Calculated properties

[r2SCAN+DMFT at 600 K with a fixed double counting, paramagnetic] hexagonal MnFeGa (P6_3/mmc), double counting: fixed, bands: r2scan, kelvin: 600: gap in the paramagnetic DMFT spectral function = 0.0 eV, long-lived local magnetic moment (DMFT) = 3.14 μB, max. local √⟨m_z²⟩ (DMFT) = 3.40 μB
[r2SCAN+DMFT at 600 K with a fixed double counting, paramagnetic] orthorhombic Y3Ni3Ga8 (Immm), double counting: fixed, bands: r2scan, kelvin: 600: gap in the paramagnetic DMFT spectral function = 0.0 eV, DFT+DMFT mass enhancement factor = 1.10, DMFT electronic specific heat coefficient per formula unit = 14.6 mJ/(mol K²), largest dynamically screened local magnetic moment along a single axis in the paramagnetic phase (DMFT) = 0.00 μB, max. local √⟨m_z²⟩ (DMFT) = 0.99 μB
[PBEsol+DMFT at 600 K with a fixed double counting, paramagnetic] tetragonal MnGaAl (P4/nmm), double counting: fixed, bands: pbesol, kelvin: 600: gap in the paramagnetic DMFT spectral function = 0.0 eV, largest dynamically screened local magnetic moment along a single axis in the paramagnetic phase (DMFT) = 2.26 μB, max. local √⟨m_z²⟩ (DMFT) = 2.79 μB
[PBEsol+DMFT at 600 K with a fixed double counting, paramagnetic] YPd3S4 (Pm-3n): gap in the paramagnetic DMFT spectral function = 0.0 eV, DFT+DMFT mass enhancement factor = 1.11, DMFT electronic specific heat coefficient per formula unit = 9.2 mJ/(mol K²), max. local √⟨m_z²⟩ (DMFT) = 0.83 μB, largest dynamically screened local magnetic moment along a single axis in the paramagnetic phase (DMFT) = 0.10 μB
[r2SCAN+DMFT at 600 K with a fixed double counting, paramagnetic] FeB (Cmcm): gap in the paramagnetic DMFT spectral function = 0.0 eV, max. local √⟨m_z²⟩ (DMFT) = 1.88 μB, largest dynamically screened local magnetic moment along a single axis in the paramagnetic phase (DMFT) = 0.89 μB [measured: FeB (Pnma): band gap 0 eV (a metal, no gap)]
[r2SCAN+DMFT at 600 K with a fixed double counting, paramagnetic] tetragonal ErTiSi (P4/nmm) (remark: 4f levels left out; 4f moments left out): gap in the paramagnetic DMFT spectral function = 0.0 eV, DFT+DMFT mass enhancement factor = 1.20, DMFT electronic specific heat coefficient per formula unit = 8.3 mJ/(mol K²), max. local √⟨m_z²⟩ (DMFT) = 1.62 μB, largest dynamically screened local magnetic moment along a single axis in the paramagnetic phase (DMFT) = 0.27 μB
[r2SCAN+DMFT at 600 K with a fixed double counting, paramagnetic] Ta2Cr3B4 (P21/c): gap in the paramagnetic DMFT spectral function = 0.0 eV, DFT+DMFT mass enhancement factor = 1.20, DMFT electronic specific heat coefficient per formula unit = 11.3 mJ/(mol K²), max. local √⟨m_z²⟩ (DMFT) = 1.84 μB, largest dynamically screened local magnetic moment along a single axis in the paramagnetic phase (DMFT) = 0.18 μB
[r2SCAN+DMFT at 600 K with a fixed double counting, paramagnetic] cubic VFeCoGa (F-43m): gap in the paramagnetic DMFT spectral function = 0.0 eV, instantaneous local moment from dynamical mean-field theory = 1.792 μB, long-lived local magnetic moment (DMFT) = 0.62 μB
[PBEsol+DMFT at 600 K with a fixed double counting, paramagnetic] tetragonal FeCo5Ga2 (I4/mmm): gap in the paramagnetic DMFT spectral function = 0.0 eV, max. local √⟨m_z²⟩ (DMFT) = 2.75 μB, largest dynamically screened local magnetic moment along a single axis in the paramagnetic phase (DMFT) = 2.52 μB
[r2SCAN+DMFT at 600 K with a fixed double counting, paramagnetic] orthorhombic TiNiP (Pnma): gap in the paramagnetic DMFT spectral function = 0.0 eV, DFT+DMFT mass enhancement factor = 1.20, DMFT electronic specific heat coefficient per formula unit = 4.8 mJ/(mol K²), max. local √⟨m_z²⟩ (DMFT) = 1.59 μB, largest dynamically screened local magnetic moment along a single axis in the paramagnetic phase (DMFT) = 0.10 μB
[PBEsol+DMFT at 600 K with a fixed double counting, paramagnetic] orthorhombic ScNiGa2 (Cmcm): gap in the paramagnetic DMFT spectral function = 0.0 eV, DFT+DMFT mass enhancement factor = 1.07, DMFT electronic specific heat coefficient per formula unit = 3.5 mJ/(mol K²), max. local √⟨m_z²⟩ (DMFT) = 1.00 μB, largest dynamically screened local magnetic moment along a single axis in the paramagnetic phase (DMFT) = 0.00 μB
[PBEsol+DMFT at 600 K with a fixed double counting, paramagnetic] cubic Ti6PtZn (Pm-3): gap in the paramagnetic DMFT spectral function = 0.0 eV, DFT+DMFT mass enhancement factor = 1.24, DMFT electronic specific heat coefficient per formula unit = 33.2 mJ/(mol K²), max. local √⟨m_z²⟩ (DMFT) = 1.67 μB, largest dynamically screened local magnetic moment along a single axis in the paramagnetic phase (DMFT) = 0.25 μB
[PBEsol+DMFT at 600 K with a fixed double counting, paramagnetic] ZrNiBi (F-43m): gap in the paramagnetic DMFT spectral function = 0.0 eV, DFT+DMFT mass enhancement factor = 1.06, DMFT electronic specific heat coefficient per formula unit = 4.8 mJ/(mol K²), max. local √⟨m_z²⟩ (DMFT) = 0.97 μB, largest dynamically screened local magnetic moment along a single axis in the paramagnetic phase (DMFT) = 0.03 μB
[PBEsol+DMFT at 600 K with a fixed double counting, paramagnetic] CoSbAs (P21/c): gap in the paramagnetic DMFT spectral function = 0.0 eV, instantaneous local moment from dynamical mean-field theory = 1.352 μB, long-lived local magnetic moment (DMFT) = 0.03 μB
[r2SCAN+DMFT at 600 K with U = 8.4 eV, paramagnetic] orthorhombic AlCrF5 (Immm), u: 8.4, double counting: following, bands: r2scan, kelvin: 600: gap in the paramagnetic DMFT spectral function = 5.47 eV, largest dynamically screened local magnetic moment along a single axis in the paramagnetic phase (DMFT) = 3.96 μB, max. local √⟨m_z²⟩ (DMFT) = 3.97 μB
[r2SCAN+DMFT at 600 K with a fixed double counting, paramagnetic] hexagonal Zr2IrAl3 (P6_3/mmc): gap in the paramagnetic DMFT spectral function = 0.0 eV, DFT+DMFT mass enhancement factor = 1.01, DMFT electronic specific heat coefficient per formula unit = 17.5 mJ/(mol K²), instantaneous local moment from dynamical mean-field theory = 1.264 μB, long-lived local magnetic moment (DMFT) = 0.06 μB
[r2SCAN+DMFT at 600 K with a fixed double counting, paramagnetic] tetragonal Ta5Mo11 (P4/mmm), double counting: fixed, bands: r2scan, kelvin: 600: gap in the paramagnetic DMFT spectral function = 0.0 eV, DFT+DMFT mass enhancement factor = 1.05, DMFT electronic specific heat coefficient per formula unit = 18.7 mJ/(mol K²), long-lived local magnetic moment (DMFT) = 0.08 μB, instantaneous local moment from dynamical mean-field theory = 1.733 μB
[PBEsol+DMFT at 600 K with a fixed double counting, paramagnetic] B2 MnZn: gap in the paramagnetic DMFT spectral function = 0.0 eV, max. local √⟨m_z²⟩ (DMFT) = 3.40 μB, largest dynamically screened local magnetic moment along a single axis in the paramagnetic phase (DMFT) = 3.20 μB
[r2SCAN+DMFT at 600 K with a fixed double counting, paramagnetic] orthorhombic Hf3TiC4 (Cmmm), double counting: fixed, bands: r2scan, kelvin: 600: gap in the paramagnetic DMFT spectral function = 0.0 eV, DFT+DMFT mass enhancement factor = 1.01, DMFT electronic specific heat coefficient per formula unit = 2.4 mJ/(mol K²), long-lived local magnetic moment (DMFT) = 0.00 μB, instantaneous local moment from dynamical mean-field theory = 1.454 μB
[PBEsol+DMFT at 600 K with a fixed double counting, paramagnetic] NiAs-type TiSb: gap in the paramagnetic DMFT spectral function = 0.0 eV, DFT+DMFT mass enhancement factor = 1.30, DMFT electronic specific heat coefficient per formula unit = 6.8 mJ/(mol K²), max. local √⟨m_z²⟩ (DMFT) = 1.66 μB, largest dynamically screened local magnetic moment along a single axis in the paramagnetic phase (DMFT) = 0.30 μB
[r2SCAN+DMFT at 600 K with a fixed double counting, paramagnetic] orthorhombic Mn6Co5Ge (Cmmm): gap in the paramagnetic DMFT spectral function = 0.0 eV, max. local √⟨m_z²⟩ (DMFT) = 3.43 μB, largest dynamically screened local magnetic moment along a single axis in the paramagnetic phase (DMFT) = 3.18 μB
[r2SCAN+DMFT at 600 K with a fixed double counting, paramagnetic] orthorhombic MnCoSi (Pnma): gap in the paramagnetic DMFT spectral function = 0.0 eV, max. local √⟨m_z²⟩ (DMFT) = 2.98 μB, largest dynamically screened local magnetic moment along a single axis in the paramagnetic phase (DMFT) = 2.50 μB
[PBEsol+DMFT at 600 K with a fixed double counting, paramagnetic] orthorhombic V3Mn4Al (Pmmm): gap in the paramagnetic DMFT spectral function = 0.0 eV, DFT+DMFT mass enhancement factor = 1.83, DMFT electronic specific heat coefficient per formula unit = 38.8 mJ/(mol K²), instantaneous local moment from dynamical mean-field theory = 2.219 μB, long-lived local magnetic moment (DMFT) = 1.02 μB
[r2SCAN+DMFT at 600 K with a fixed double counting, paramagnetic] ZrRhGa5 (P4/mmm): gap in the paramagnetic DMFT spectral function = 0.0 eV, DFT+DMFT mass enhancement factor = 1.02, DMFT electronic specific heat coefficient per formula unit = 5.6 mJ/(mol K²), max. local √⟨m_z²⟩ (DMFT) = 1.16 μB, largest dynamically screened local magnetic moment along a single axis in the paramagnetic phase (DMFT) = 0.00 μB
[PBEsol+DMFT at 600 K with a fixed double counting, paramagnetic] FeNi4Zn3 (P4/mmm): gap in the paramagnetic DMFT spectral function = 0.0 eV, max. local √⟨m_z²⟩ (DMFT) = 2.68 μB, largest dynamically screened local magnetic moment along a single axis in the paramagnetic phase (DMFT) = 2.41 μB
[r2SCAN+DMFT at 600 K with a fixed double counting, paramagnetic] Ti3InO (Cmcm): gap in the paramagnetic DMFT spectral function = 0.0 eV, DFT+DMFT mass enhancement factor = 1.27, DMFT electronic specific heat coefficient per formula unit = 8.7 mJ/(mol K²), instantaneous local moment from dynamical mean-field theory = 1.614 μB, long-lived local magnetic moment (DMFT) = 0.23 μB
[PBEsol+DMFT at 600 K with a fixed double counting, paramagnetic] cubic Dy6Mn23 (Fm-3m) (remark: 4f levels left out; 4f moments left out): gap in the paramagnetic DMFT spectral function = 0.0 eV, max. local √⟨m_z²⟩ (DMFT) = 3.65 μB, largest dynamically screened local magnetic moment along a single axis in the paramagnetic phase (DMFT) = 3.47 μB
[PBEsol+DMFT at 600 K with a fixed double counting, paramagnetic] trigonal Ti6Sn2N (P-3m1): gap in the paramagnetic DMFT spectral function = 0.0 eV, DFT+DMFT mass enhancement factor = 1.30, DMFT electronic specific heat coefficient per formula unit = 26.6 mJ/(mol K²), max. local √⟨m_z²⟩ (DMFT) = 1.65 μB, largest dynamically screened local magnetic moment along a single axis in the paramagnetic phase (DMFT) = 0.26 μB
[PBEsol+DMFT at 600 K with J = 0.44 eV and a fixed double counting, paramagnetic] cubic CoPt3 (Pm-3m), j: 0.44, double counting: fixed, bands: pbesol, kelvin: 600: gap in the paramagnetic DMFT spectral function = 0.0 eV, DFT+DMFT mass enhancement factor = 1.77, DMFT electronic specific heat coefficient per formula unit = 45.2 mJ/(mol K²), largest dynamically screened local magnetic moment along a single axis in the paramagnetic phase (DMFT) = 1.04 μB, max. local √⟨m_z²⟩ (DMFT) = 1.65 μB
[PBEsol+DMFT at 600 K with a fixed double counting, paramagnetic] orthorhombic Zr2Ru5Si3 (Cmc2_1): gap in the paramagnetic DMFT spectral function = 0.0 eV, DFT+DMFT mass enhancement factor = 1.10, DMFT electronic specific heat coefficient per formula unit = 18.7 mJ/(mol K²), instantaneous local moment from dynamical mean-field theory = 1.495 μB, long-lived local magnetic moment (DMFT) = 0.11 μB
[PBEsol+DMFT at 600 K with no U on the anions, paramagnetic] triclinic BiMnVO5 (P-1), double counting: following, bands: pbesol, kelvin: 600: gap in the paramagnetic DMFT spectral function = 2.26 eV, largest dynamically screened local magnetic moment along a single axis in the paramagnetic phase (DMFT) = 4.75 μB, max. local √⟨m_z²⟩ (DMFT) = 4.78 μB [measured: BiMnVO5 (P-1): band gap 1.8 eV (powder, diffuse reflectance)]
[r2SCAN+DMFT at 600 K with U = 5.9 eV and a fixed double counting, paramagnetic] orthorhombic Ti2VPt5 (Ibam), u: 5.9, double counting: fixed, bands: r2scan, kelvin: 600: gap in the paramagnetic DMFT spectral function = 0.0 eV, DFT+DMFT mass enhancement factor = 1.33, largest dynamically screened local magnetic moment along a single axis in the paramagnetic phase (DMFT) = 0.64 μB, max. local √⟨m_z²⟩ (DMFT) = 1.975 μB